Calculations on Y24Al7ReO48 [#1] with DFT (r2SCAN) yield a B_0 of 147 GPa.

Calculations on Sr6Sn2O [#14] with hybrid DFT (HSE06) yield a calculated energy band gap of 0.45 eV.

With DFT (r2SCAN), we obtain for YNi2 [#227] a G-modulus of 51 GPa and a modulus of elasticity of 135 GPa.

Calculations on the (001) LuTiTaO6 surface [#14] with DFT (r2SCAN) yield a surface formation energy of 1.24 J/m2.

Calculations on the (001) Ta2CN surface [#123] with DFT (r2SCAN) yield an adsorption energy of the undissociated NH3 molecule with the r²SCAN meta-GGA of -1.07 eV.

Calculations on the (100) surface of SrSc4Si5O17 [P21/m] with DFT (r2SCAN) yield a surface formation energy of 1.10 J/m2.

Calculations on Mn4Co3 [#139] with DFT (r2SCAN) yield a r.m.s. velocity on the Fermi surface of 2.09 10⁵ m/s, a plasma frequency for light polarized along a of 2.29 eV, an unscreened plasma frequency along b of 2.29 eV and a Drude plasma frequency for E ∥ c of 1.27 eV.

Calculations on Nb2PdTe6 [#12] with r2SCAN+rVV10 yield a mean atomic volume of 27.3 Å3/atom.

Calculations on ZrCo4Ga3 [#166] with DFT (r2SCAN) yield a calculated energy band gap of 0.00 eV.

Calculations on Zr36O [P-3m1] (no spin) with DFT (r2SCAN) yield a density of 6.45 g/cm^3, an E_coh per atom of 5.76 eV atom⁻¹ and a Fermi-level density of states of 0.726 per eV per atom.

Calculations on CaGa2I6 [#146] with r2SCAN+rVV10 yield a total magnetic moment per atom of 0.00 μB per atom.

Calculations on Bi2I4O13 [#19] with hybrid DFT (HSE06) yield a calculated energy band gap of 4.29 eV.

With hybrid DFT (HSE06), we obtain for Mg2HfO4 [C2/m] a calculated minimum vertical gap between the valence and conduction bands of 5.49 eV and a calculated E_g^SOC of 5.48 eV.

With hybrid DFT (HSE06), we obtain for Ba3Y2F12 [#127] a calculated energy band gap of 9.40 eV.

With r2SCAN, harmonic, we obtain for K2WO4 [C2/m] a frequency of the lowest-lying optic mode at the Brillouin-zone centre (r²SCAN, imaginary taken as negative) of 36 cm⁻¹, a highest zone-centre mode frequency from r²SCAN, neglecting LO–TO splitting of 942 cm⁻¹, a r2SCAN minimum phonon frequency ω_min over cell-doubling modes (< 0 if imaginary) of -13 cm⁻¹ and a max. phonon freq. (r2SCAN) of 943 cm⁻¹. As measured, it has a highest zone-centre phonon of 927 cm⁻¹ (powder, Raman spectroscopy).

With DFT (r2SCAN), we obtain for the (131) surface of MnTaNbO6 [P21212] a surface formation energy of 1.14 J/m2.

With r2SCAN+rVV10, we obtain for the (102) Cd4TeSeS2 surface [#121] an ionization energy of 5.93 eV.

With DFT (r2SCAN), we obtain for a neutral tellurium monovacancy (V(Te)) in GeSiTe3 [#14] a ΔM_tot per vacancy of 0.00 Bohr magnetons.

With a search for surface states (r2SCAN), we obtain for SnSb12O20 [#197] (remark: a learned potential puts a cut that couldn't be used 0.08 J/m² lower; the crystal distorts in a learned potential) a calculated band gap of the surface at the semilocal level of 2.39 eV.

With hybrid DFT (HSE06), we obtain for La2FeCrO6 [#14] a formation enthalpy of -2.88 eV atom⁻¹.

With DFT (r2SCAN), we obtain for a neutral copper monovacancy (V(Cu)) in AgCuHgSiSe4 [#82] (copper chemical potential at its upper limit) a formation energy of 0.23 eV.

With r2SCAN with spin-orbit coupling, we obtain for MgCd2Te3 [#9] a spin splitting at the bottom of the conduction band with the r2SCAN meta-GGA of 0.000 meV, a CBM k-linear spin-splitting strength (r2SCAN+SOC) of 0.03 eV Å, a Rashba-like share of the spin pattern at the bottom of the conduction band (r2SCAN meta-GGA) of 0.00 % and a valley splitting at the valence band maximum (r2SCAN) of 0.000 meV.

With r2SCAN, against HSE06's band edges, we obtain for a sodium-on-cadmium substitution (Na(Cd)) in Cd2SnSiP4 [#82] a defect acceptor level above the valence band edge of 0.20 eV and an ionization energy of the deepest defect level, measured from the nearer band edge of 0.20 eV.

With DFT (r2SCAN), we obtain for TiPt2 [#71] a density of 15.90 g/cm^3, an energy above the convex hull of competing phases of 43 meV per atom, an E_coh per atom of 6.29 eV atom⁻¹ and a Fermi-level density of states of 0.57 per eV per atom.